First-principles data

Within PET-MAD-S 1.6 (machine-learned potential), rhombohedral In₂Ga₃N₅ in R3m, no. 160 is found to have a volume of 13.0 Å^3/atom.
Chevrel-phase Mo₃Te₄ ((112̄0) biaxial strain, ε = -0.8%) was studied in r²SCAN0, where its volume equals 25.7 Å^3/atom. In experiments on unstrained Mo3Te4 (R-3), the volume is 24.94 Å³/atom (293 K, diffraction).
Within rVV10, monoclinic Sb₂PTe₃ in Cm, no. 8 (under uniaxial strain of -1% in the [001] direction) is found to have a volume of 31.6 Å^3/atom.
Within DFT (PBEsol), PbTi2SnO6 in Fm-3m (at 4 GPa) is found to have a volume of 11.7 Å^3/atom.
Mg2Ge3 in Pnnm was studied in PET-OMAD-S (machine-learned potential), where its volume equals 20.4 Å^3/atom.
Within r2SCAN meta-GGA, Pt2Ni in Immm (no spin) is found to have a volume of 13.8 Å^3/atom.
Within SevenNet-l3i5+D3(BJ) (machine-learned potential), tetragonal MgCu₂F₁₂ in P4̄m2, no. 115 is found to have a volume of 13.7 Å^3/atom.
monoclinic NbMoRu₂Co₂ in Cm, no. 8 ((001) biaxial strain, ε = -1%) was studied in r2SCAN meta-GGA, where its volume equals 13.2 Å^3/atom.